Calculated properties

When BaMgTe2O7 (space group Ama2) is calculated with SevenNet-0+D3(BJ) (machine-learned potential), the atomic volume is 14.3 A^3/atom. Experiment gives BaMgTe2O7 (Ama2) a volume of 14.04 Å³/atom (296 K, diffraction). When TiHf<sub>5</sub>N<sub>6</sub> (space group C2/m) is calculated with MACE-MPA-0 (machine-learned potential), the atomic volume is 11.4 A^3/atom. We ran DFT (PBE) on 4H-SiC (space group P63mc) (at 5 GPa) and found that its atomic volume is 10.3 A^3/atom. As measured, SiC (R3m) at ambient pressure has a volume of 10.35 Å³/atom (diffraction). When infinite-layer SrCuO2 (space group P4/mmm) is calculated with CHGNet 0.3.0 (machine-learned potential), the atomic volume is 13.6 A^3/atom. We ran optB88-vdW on hexagonal La<sub>2</sub>O<sub>2</sub>S (space group P-3m1) (+2.4% biaxial strain in the (11-20) plane) and found that its atomic volume is 20.6 A^3/atom. When unstrained La2O2S (P-3m1) is measured, the volume is 19.70 Å³/atom (diffraction). We ran PET-MAD-S 1.6+D3(BJ) (machine-learned potential) on Cd5Hg2SeTe6 (space group Imm2) and found that its atomic volume is 33.7 A^3/atom. We ran DFT-LDA on Al<sub>2</sub>GaInS<sub>6</sub> (space group Cm) and found that its atomic volume is 22.9 A^3/atom. We ran DFT-LDA on Al2SeS (space group P3m1) and found that its atomic volume is 22.3 A^3/atom. When ReMo<sub>2</sub>TaS<sub>8</sub> (space group P3m1) is calculated with PBE+D3(BJ), the atomic volume is 17.5 A^3/atom. We ran MACE-MPA-0 (machine-learned potential) on Cs2SrSiO4 (space group P-3m1) and found that its atomic volume is 18.4 A^3/atom. We ran GFN1-xTB (tight binding) on CuPt-ordered Ga<sub>2</sub>PAs and found that its atomic volume is 23.2 A^3/atom. When Sn<sub>2</sub>Ag<sub>3</sub>Ta<sub>3</sub> (space group P4mm) is calculated with DFT-LDA, the atomic volume is 17.6 A^3/atom.